DFT results

compound	symmetry	case	functional	remark	result	lab value
Mg3ZnO4	Pm-3m	+1.2% shear strain between [001] and [110]	rigid-ion Morse (force field)	without LO-TO splitting	top zone-centre optical mode 655 1/cm	-
trigonal Nb1 S8 Ti1 W2	P3m1	-1% biaxial strain in the (0001) plane	PBE+D3(BJ)	-	volume 17.6 A^3/atom	-
orthorhombic As1 B2 In1 Sb2	Imm2	-	PBEsol	-	ΔE_f 0.27 eV per atom	-
orthorhombic Hf1 Mg4 O8 Ti1	P222_1	-	MS2	-	ΔE_f -3.15 eV per atom	-
tetragonal Cs2NaLaCl6 (cesium sodium lanthanum chloride)	P4/mmm	-	MACE-MPA-0 (machine-learned potential)	-	bulk modulus B 16 GPa	-
HfO2	Pbcn	-	PET-OMat-S (machine-learned potential)	-	volume 12.4 A^3/atom	HfO2 (P21/c): volume = 11.53 Å³/atom (diffraction)
Cs2IBr	Fm-3m	+1.6% biaxial strain in the (001) plane, other dimensions held	PBEsol	without LO-TO splitting	top zone-centre optical mode 66 1/cm	-
cubic Pt1 Si1 Ti1	F-43m	on the lattice of TiNiSi	HSE06	-	calculated band gap 1.82 eV	-